Calculated properties

When Li2NbBiO6 in R3 is calculated with HSE06@PBE, the calculated band gap is 2.78 eV.
We ran PBE on CaF2-type nickel disilicide and found that its calculated band gap is 0.00 eV.
In the lab, unstrained ZrS (NaCl type, Fm-3m) shows a band gap of 0 eV (a metal, no gap). We ran LDA (VWN) on ZrS in P4/nmm (-1% biaxial strain in the (100) plane) and found that its calculated band gap is 0.00 eV.
Experiment gives Cd0.5Zn0.5S0.5Se0.5 (wurtzite, P63mc) a band gap of 2.43 eV (film, 300 K, optical transmission). We ran r2SCANh on CdSSeZn in Pmm2, #25 and found that its calculated band gap is 2.05 eV.
When a two-dimensional crystal of Ga4SSeTe2 (+2% uniaxial strain along a shortest lattice vector, other dimensions held) is calculated with HSE06@PBE, the calculated band gap is 2.08 eV.
We ran r2SCAN on GeReTi in P-62m, #189 and found that its calculated band gap is 0.00 eV.
We ran HSE06@PBE on AsB8N7 in Fmm2, #42 and found that its calculated band gap is 2.56 eV.
When a two-dimensional crystal of GeS2 (germanium disulfide) (+1.6% biaxial strain in its plane) is calculated with PBEsol, the calculated band gap is 1.34 eV.
We ran LDA+SOC on GaMo in P213, #198 and found that its calculated band gap is 0.00 eV.
When CrN3TiV in P3m1, #156 is calculated with PBE, the calculated band gap is 0.00 eV.
Measurements on AlGa2N3 (alloy, P63mc) find a band gap of 4.09 eV (film, photoluminescence peak). When AlGa2N3 in P3m1, #156 (-1.5% biaxial strain in the (0001) plane) is calculated with HSE06@PBE, the calculated band gap is 3.76 eV.
Experimentally, BaZrS3 (Pnma) has a band gap of 1.88 eV (powder, diffuse reflectance). We ran GW (G0W0 from LDA) on BaZrS3 (barium zirconium sulfide) in P3m1, #156 and found that its calculated band gap is 2.23 eV.